Within DFT-PBEsol, Ti5Ag2C3 [R-3m, no. 166] is found to have a bulk modulus B of 152 GPa.

Within DFT-r2SCAN, In3O3N [R-3m, no. 166] is found to have a bulk modulus B of 161 GPa.

LiTlFe4O8 [F-43m, no. 216] was studied in r2SCAN+U, where its bulk modulus B equals 146 GPa.

Within DFT-r2SCAN, SrScGe [P4/nmm, no. 129] is found to have a bulk modulus B of 45 GPa.

Zr2MoTc [Fm-3m] was studied in DFT-PBEsol, where its bulk modulus B equals 176 GPa.

When AlBO3 (R-3c) is measured, the bulk modulus is 207.2 GPa (synchrotron powder XRD in a diamond anvil cell at room temperature). Within DFT-r2SCAN, calcite-type aluminum orthoborate [R-3c, no. 167] is found to have a bulk modulus B of 227 GPa.

LiC5 [Cmmm, no. 65] was studied in DFT-r2SCAN, where its bulk modulus B equals 162 GPa.

GeSiHI [P3m1] was studied in r2SCAN+rVV10, where its bulk modulus B equals 27 GPa.

Within DFT-PBEsol, La2Y [P63/mmc, no. 194] is found to have a bulk modulus B of 31 GPa.

Experiment gives SmFeO3 (Pnma) a bulk modulus of 183 GPa (orthorhombic perovskite, powder, synchrotron XRD in diamond anvil cell). Within r2SCAN+U, orthoferrite SmFeO3 [Pnma] is found to have a bulk modulus B of 190 GPa.

Within r2SCAN+rVV10, Sn3Ge4Si [P-43m] is found to have a bulk modulus B of 63 GPa.

TiPdPb [Fmm2, no. 42] was studied in DFT-r2SCAN, where its bulk modulus B equals 116 GPa.